Computed values

[r2SCAN+D3(BJ)] monoclinic Ta2ReS6 [No. 8]: cell volume per atom = 18.5 A^3/atom
[HSE06 hybrid DFT] tetragonal CdRuNi2C [No. 123], under uniaxial strain of +4.5% in the [100] direction: cell volume per atom = 12.2 A^3/atom
[HSE06 hybrid DFT] fluorite-type SiO2 [No. 225]: cell volume per atom = 7.6 A^3/atom; vs measured: SiO2 (P3221): volume 12.58 Å³/atom (298 K, diffraction)
[DFT (PBEsol)] tetragonal LaAu2ZnPb [No. 129]: cell volume per atom = 23.0 A^3/atom
[r2SCAN meta-GGA] trigonal Mg3Zn3S2Se4 [No. 156], at p = 2 GPa: cell volume per atom = 22.5 A^3/atom
[DFT (PBEsol)] triclinic NaLi3O4 [No. 2], P-1 ordering, 56% unlike pairs (remark: doubtful: the cells may differ in a second way, such as a distortion that only some of them made, so their differences needn't come from the stated change): cell volume per atom = 9.9 A^3/atom
[rev-vdW-DF2] triclinic TeSe [No. 1], under uniaxial strain of +0.5% in the [100] direction (remark: doubtful: it relaxed to a cell whose proportions differ from the given one's by over 8%): cell volume per atom = 29.0 A^3/atom
[r2SCAN meta-GGA] cubic RhPdIn2 [No. 225]: cell volume per atom = 17.0 A^3/atom